{"formula": "rhombohedral Mg2RhBiO6", "sg": "R3, #146", "xc": "r2SCAN meta-GGA", "lattice constant a [Å]": 5.264, "lattice constant c [Å]": 14.08}
{"formula": "monoclinic Ca3Pt4Si2", "sg": "C2/m, #12", "case": "neutral Pt vacancy (3-fold site), 27-atom supercell, elemental reference states", "xc": "AM05", "remark": "doubtful: it includes the strain energy of another functional's geometry", "formation energy [eV]": 2.3}
{"formula": "monoclinic Ti3TaAl4", "sg": "C2/m, #12", "case": "Al-site Zn (site 1 of 2), sublattice concentration 1/16", "xc": "SevenNet-0 (machine-learned potential)", "substitution energy [eV]": 0.4}
{"formula": "triclinic MnBiNbO5", "sg": "P1, #1", "case": "Bi-site Cd, sublattice concentration 1/4", "xc": "r²SCANh", "computed widest gap near the Fermi level [eV]": 2.034, "computed gap between filled and empty levels [eV]": 2.034, "net spin moment of the cell [μB]": 1, "largest spin moment on one atom [μB]": 4.362}
{"formula": "(100)-oriented orthorhombic ordered InP0.5As0.5 surface", "sg": "Pca21, #29", "case": "slab thickness = 10.9 Å", "xc": "DFT (PBEsol)", "surface energy [J/m2]": 0.5}
{"formula": "Ti2Ta5", "sg": "I4/mmm", "case": "(100) surface, 4.9 Å film", "xc": "r2SCAN meta-GGA", "density of states within about 0.2 eV of the Fermi level [states/eV per atom]": 0.992}
{"formula": "(100)-oriented monoclinic Hf2N2O surface", "sg": "C2/m, #12", "case": "slab thickness = 11.1 Å", "xc": "DFT (PBEsol)", "ionization energy [eV]": 4.8}
{"formula": "Ru2CuAl3", "sg": "P4/mmm", "case": "neutral Al-on-Cu antisite, 24-atom cell", "xc": "DFT-LDA", "density of states within about 0.4 eV of the Fermi level [states/eV per atom]": 0.368}
{"formula": "(11-20)-oriented hexagonal Sr3NBi surface", "sg": "P63/mmc, #194", "case": "slab thickness = 7.2 Å", "xc": "HSE06 hybrid DFT", "computed band gap [eV]": 0.2, "experiment": "Sr3NBi (Pm-3m): optical gap 0.89 eV (at an unstated temperature, by diffuse reflectance, on a powder)"}
{"formula": "SrMgAgZn", "sg": "R3m", "case": "neutral Ag-on-Mg antisite, 32-atom cell, from the pure elements", "xc": "MACE-MPA-0 (machine-learned potential)", "formation energy [eV]": 0.0}
{"formula": "tetragonal LaRhGa", "sg": "P4/nmm, #129", "case": "Ga-site Pb, sublattice concentration 1/8", "xc": "OFR2", "density of states within about 0.4 eV of the Fermi level [states/eV per atom]": 0.727}
{"formula": "monoclinic YAgSeTe", "sg": "C2/m, #12", "xc": "MACE-MPA-0 (machine-learned potential)", "volume [Å³/atom]": 28}
{"formula": "IrRh2In4", "case": "thin (10-11)-oriented layer, film thickness ~8 Å, plane indexed on the ordered lattice", "xc": "HSE06 hybrid DFT", "computed band gap [eV]": 0.0}
{"formula": "monoclinic Ag5Cu2", "sg": "C2/m, #12", "xc": "DFT (PBEsol)", "remark": "without LO-TO splitting", "highest zone-center phonon frequency [cm-1]": 218}
{"formula": "hexagonal Zr4SnC2Sb", "sg": "P-6m2, #187", "case": "neutral Zr vacancy (site 1 of 2), 32-atom supercell, elemental reference states", "xc": "HSE06 hybrid DFT", "remark": "doubtful: it includes the strain energy of another functional's geometry", "formation energy [eV]": 4.2}
{"formula": "Mn3Co3Si2", "sg": "R3m", "xc": "r2SCAN meta-GGA", "lattice constant a [Å]": 4.024, "lattice constant c [Å]": 19.96, "density [g/cm³]": 7.079, "mean distance to the nearest neighbour [Å]": 2.417, "shortest distance between two atoms [Å]": 2.361}
{"formula": "Bi3Se3O", "sg": "P63/m", "xc": "r²SCAN+rVV10", "remark": "doubtful", "density of states within about 0.4 eV of the Fermi level [states/eV per atom]": 0.290}
{"formula": "Sn2HfSiO6", "sg": "R3", "case": "neutral Sn interstitial, 40-atom cell", "xc": "TASK", "largest spin moment on one atom [μB]": 0.462}
{"formula": "orthorhombic Ba2Au3SnSb4", "sg": "C222, #21", "case": "Ba-site Ca, sublattice concentration 1/6", "xc": "r2SCAN meta-GGA", "substitution energy [eV]": 1.1}
{"formula": "monoclinic MgPb4S2Se3", "sg": "Cm, #8", "xc": "HSE06 hybrid DFT", "computed widest gap near the Fermi level [eV]": 0.714, "computed gap between filled and empty levels [eV]": 0.714}
{"formula": "CaAg2Sn", "sg": "Pmmn", "xc": "r2SCAN meta-GGA", "remark": "doubtful: it relaxed to a cell whose proportions differ from the given one's by over 8%", "lowest optical phonon at the zone centre (negative if imaginary) [cm⁻¹]": 58.07}
{"formula": "monoclinic RbKAgP", "sg": "P21/m, #11", "case": "neutral K vacancy, 32-atom supercell, elemental reference states", "xc": "MACE-MPA-0+D3(BJ) (machine-learned potential)", "formation energy [eV]": 1.1}
{"formula": "(100)-oriented orthorhombic HgSe surface", "sg": "Pmmn, #59", "case": "slab thickness = 10.8 Å", "xc": "HSE06 hybrid DFT", "computed smallest direct gap [eV]": 1.248, "experiment": "bulk HgSe (F-43m): band gap 0.0 eV (zero-gap material)"}
{"formula": "(001)-oriented tetragonal PtCu2 surface", "sg": "I41/amd, #141", "case": "slab thickness = 16.7 Å", "xc": "HSE06 hybrid DFT", "computed band gap [eV]": 0.0}
{"formula": "CoTeI", "case": "neutral I vacancy in a sheet, 36-atom supercell, elemental reference states", "xc": "WC", "remark": "doubtful: it includes the strain energy of another functional's geometry", "formation energy [eV]": 2.1}
{"formula": "NiAgSe3", "sg": "C2/m", "xc": "HSE06 hybrid DFT", "remark": "doubtful: it includes the strain energy of another functional's geometry", "formation energy [eV/atom]": -0.2}
{"formula": "Y2BiTe", "sg": "R-3m", "xc": "MACE-MPA-0 (machine-learned potential)", "remark": "without LO-TO splitting", "highest zone-center phonon frequency [cm-1]": 143}
{"formula": "monoclinic Sn2Ge2Se3Te", "sg": "Pm, #6", "xc": "r²SCAN+rVV10", "lattice constant a [Å]": 9.298, "lattice constant b [Å]": 4.031, "lattice constant c [Å]": 11.40}
{"formula": "(110)-oriented anatase-type ZrO2 surface", "sg": "I41/amd, #141", "case": "slab thickness = 5.7 Å", "xc": "DFT (PBEsol)", "surface energy [J/m2]": 1.4, "experiment": "ZrO2 (amorphous): mean surface energy 0.7 J/m² (surface enthalpy, derived from calorimetric data)"}
{"formula": "V2CdBr6", "case": "neutral Br vacancy (next to 3 V) in a sheet, 27-atom supercell", "xc": "HISS", "remark": "not the ground state", "computed gap between filled and empty levels [eV]": 1.854, "net spin moment of the cell [μB]": 19, "largest spin moment on one atom [μB]": 2.849}
{"formula": "orthorhombic Rb2PtTe2", "sg": "Immm, #71", "xc": "r²SCAN+SOC", "computed band gap [eV]": 1.1}
{"formula": "orthorhombic CuGeO3", "sg": "Pmma", "xc": "AM05", "remark": "not the ground state; doubtful: the moment doesn't fit the electron count, so bands are partly filled on this k-mesh", "largest spin moment on one atom [μB]": 0.466}